With PET-OMAD-S (machine-learned potential), we obtain for Cu<sub>3</sub>ScGa<sub>2</sub>O<sub>6</sub> in C2/m, No. 12 a G<sub>VRH</sub> of 53.91 GPa, an E<sub>Hill</sub> of 144.8 GPa, a highest Γ-point phonon frequency of the simulation cell of 688.4 cm^-1, an energy of mixing ΔE<sub>mix</sub> (reference states: CuGaO<sub>2</sub> and CuScO<sub>2</sub>, both in space group R-3m) of 27.93 meV/atom, a Poisson's ratio (Hill) of 0.343 and a polycrystalline longitudinal elastic wave velocity v<sub>l</sub> of 6.299 km/s.

With DFT (PBEsol), we obtain for ScMg<sub>4</sub> in I4/m, No. 87 a lowest optical phonon frequency at Γ (imaginary shown as negative) of 153.0 cm^-1.

Calculations on LaIrSi<sub>3</sub> in I4mm, No. 107 with DFT-LDA yield a ΔE<sub>f</sub> of -0.91 eV per atom.

Calculations on In<sub>2</sub>NSb in R3m, No. 160 (on the lattice of In2NAs) with DFT (PBEsol) yield a calculated band-gap energy of 0.00 eV.

With DFT (PBEsol), we obtain for anti-NiAs-type NbN (at 4 GPa) an intrinsic resistivity at 300 K of 13.9 μΩ-cm. In the lab, NbN (phase not stated) at ambient pressure shows a resistivity of 78 μΩ cm.

Calculations on NaYSe<sub>2</sub> in R-3m, No. 166 (-0.8% biaxial strain in the (0001) plane) with PET-OMAD-S (machine-learned potential) yield an average volume per atom of 24.7 Å³/atom.

With DFT (PBEsol), we obtain for ScGaN<sub>2</sub> in P3m1, No. 156 (at 5 GPa) (remark: without LO-TO splitting) an ω<sub>max</sub>(Γ) of 635 cm^-1.

With r2SCAN meta-GGA, we obtain for PdCuSnSb in P3m1, No. 156 (remark: without LO-TO splitting) an ω<sub>max</sub>(Γ) of 216 cm^-1.

With WC, we obtain for Ruddlesden-Popper Sr<sub>2</sub>TiO<sub>4</sub> in I4/mmm, No. 139 a direction-averaged hole mass m<sub>h</sub> (harmonic mean) of 1.422 m_0.

Calculations on B2 MgAu with DFT (PBEsol) yield a D(E) averaged from about 0.4 eV below to about 0.4 eV above E<sub>F</sub> of 0.270 states/eV per atom and a highest Γ-point phonon frequency of the simulation cell of 260.3 cm^-1.

With PET-OMAD-S (machine-learned potential), we obtain for Ge<sub>5</sub>C in I-4m2, No. 119 a compression modulus of 87 GPa.

Calculations on CaPd<sub>2</sub>As<sub>2</sub> in I4/mmm, No. 139 with DFT (PBEsol) yield a c<sub>33</sub> of 157.7 GPa, a c<sub>44</sub> of 34.57 GPa, a Poisson's ratio (Hill) of 0.362, a polycrystalline longitudinal elastic wave velocity v<sub>l</sub> of 4.433 km/s, a shear sound speed (polycrystalline) of 2.061 km/s and a Debye temperature (elastic) of 260.9 K. Measurements on it find a Debye temperature of 276 K (ThCr2Si2-type, collapsed tetragonal, single crystal, calorimetric, low-temperature heat capacity).

With DFT (PBEsol), we obtain for Ti in P6/mmm (-1% biaxial strain in the (0001) plane) a lowest optical phonon frequency at Γ (imaginary shown as negative) of 132.6 cm^-1, a basal-plane resistivity due to electron-phonon scattering at 300 K of 43.54 μΩ-cm, a phonon-induced electrical resistivity in the c direction at 300 K of 45.04 μΩ-cm, an electron-phonon coupling constant λ of 0.480 and a mean free path l<sub>e</sub> of conduction electrons at 300 K of 3.244 nm. Experimentally, unstrained Ti (hcp, P63/mmc) has an electron–phonon coupling constant of 0.38. Experimentally, unstrained Ti (hexagonal, P63/mmc) has a resistivity of 48 μΩ cm (single crystal, along c, 298 K). Experimentally, unstrained Ti (α, hexagonal close-packed, P63/mmc) has a resistivity of 45.35 μΩ cm (single crystal, in the basal plane, 298 K).

Calculations on CuRhO<sub>2</sub> in C2/m, No. 12 with DFT (PBEsol) yield a G<sub>VRH</sub> of 46.13 GPa, an E<sub>Hill</sub> of 127.8 GPa, a Poisson's ratio (Hill) of 0.386, a polycrystalline longitudinal elastic wave velocity v<sub>l</sub> of 5.893 km/s, a shear sound speed (polycrystalline) of 2.541 km/s and a Debye temperature (elastic) of 378.3 K.

Calculations on antifluorite Li<sub>2</sub>Se in Fm-3m, No. 225 (+1% biaxial strain in the (001) plane) with GLLB-SC (remark: doubtful) yield an electron effective mass m* of 0.40 m_0.

Calculations on HfMo<sub>3</sub>N<sub>4</sub> in P-6m2, No. 187 with r2SCAN meta-GGA yield a D(E) averaged from about 0.2 eV below to about 0.2 eV above E<sub>F</sub> of 0.482 states/eV per atom, a G<sub>VRH</sub> of 145.6 GPa, an E<sub>Hill</sub> of 380.7 GPa, a c<sub>11</sub> of 567.7 GPa, a c<sub>12</sub> of 215.8 GPa and a c<sub>13</sub> of 212.4 GPa.